Calculated properties

- rock-salt ScN in Fm-3m, (001) facet, film 6.8 angstroms in thickness: r²SCAN electron affinity 3.10 eV
- CdHgS2 in P3m1, (11-20) surface, 4.2 Å film: SevenNet-l3i5 (machine-learned potential) surface energy 0.17 J/m2
- hexagonal Co3Ru in P63/mmc, (0001) facet, film 6.0 angstroms in thickness: r²SCAN (remark: doubtful) work function 5.00 eV
- monoclinic Cs2HfS3 in P21/m: HSE06@PBE calculated smallest direct gap 2.535 eV
- monoclinic BiSbSeTe2 in P21/m, sheet, number of layers: 2: r2SCAN+D3(BJ) calculated smallest direct gap 0.745 eV
- Ti2Mo2C3 in R3m, neutral Mo-on-Ti antisite (site 2 of 2), 28-atom cell: GGA-PBEsol mean outward shift of the defect site's first shell of neighbours 0.008 Å, largest shift of a host atom 0.028 Å
- trigonal LiCa2Ag3 in P-3m1: PET-OMat-S (machine-learned potential) volume 23.6 Å³/atom
- monoclinic ordered SnTe0.5SSe0.5 in Cm, sheet, number of layers: 2: DFT-LDA density of states within about 0.2 eV of the Fermi level 0.155 states/eV per atom
- trigonal TaMoS3Se in P3m1, neutral antisite molybdenum on the tantalum sublattice, calculated in a cell of 24 atoms: rev-vdW-DF2 mean outward shift of the defect site's first shell of neighbours -0.028 Å, largest shift of a host atom 0.030 Å
- AlB2-type YB2, (11-20) facet, film 11.5 angstroms in thickness: PET-MAD-S 1.6 (machine-learned potential) surface energy 2.18 J/m2
- trigonal PtSeTe in P3m1, bismuth-for-tellurium substitution, 1/9 substitution: GGA-PBEsol density of states within about 0.4 eV of the Fermi level 0.311 states/eV per atom
- trigonal Cd2HgS2Te in P3m1, phosphorus-for-sulfur substitution (next to 3 Cd and 1 Hg), 1/8 substitution: HSE (remark: doubtful) net spin moment of the cell 0.000 μB, largest spin moment on one atom 0.000 μB
- beta-Si3N4 in P63/m: vdW-DF calculated band gap 4.37 eV; vs experimental value: Si3N4 (amorphous): band gap = 5.0 eV (stoichiometric)
- trigonal La3YO6 in P3m1, (11-20) facet, film 5.8 angstroms in thickness: GGA-PBE calculated smallest direct gap 2.621 eV
- rhombohedral LaAlO3 in R-3c, scandium-for-aluminum substitution, 1/8 substitution: GGA-PBEsol calculated widest gap near the Fermi level 4.173 eV, calculated gap between filled and empty levels 4.173 eV; vs experimental value: undoped LaAlO3 (R-3c): band gap = 5.6 eV (single crystal, optical measurement)
- VPtNi in Imm2, (010) surface, 5.5 Å film: PW91 density of states within about 0.2 eV of the Fermi level 1.699 states/eV per atom
- CrSi2 in P6422, (0001) surface, 12.7 Å film: GGA-PBE (remark: doubtful) surface energy 1.89 J/m2
- trigonal Hf4Al2CN in P-3m1, neutral nitrogen vacancy, 32-atom simulation cell, with respect to the elemental phases: SevenNet-0 (machine-learned potential) defect formation energy 3.87 eV
- V, (110) film, thickness ~11 Å, W replacing the outermost V atoms: GGA-PBE work function 5.02 eV
- MnP-type MoAs, (001) facet, film 6.4 angstroms in thickness: PET-OMat-S (machine-learned potential) surface energy 1.61 J/m2
- PtCrSb2, (10-10) film, slab thickness of about 7 Å: DFT-LDA density of states within about 0.2 eV of the Fermi level 0.528 states/eV per atom, spin polarisation near the Fermi level 30.16 %, largest spin moment on one atom 2.896 μB
- monoclinic Hf6Co3NiSi6 in Cm: SevenNet-l3i5 (machine-learned potential) transverse speed of sound in a polycrystal 2.607 km/s, elastic Debye temperature 351.1 K
- Zr3CN in R3c, Se substituting for N, 1 in 6: GGA-PBEsol density of states within about 0.4 eV of the Fermi level 0.594 states/eV per atom
- monoclinic MgSiO3 in C2/m, (100) facet, film 10.3 angstroms in thickness: GGA-PBEsol ionization energy 6.54 eV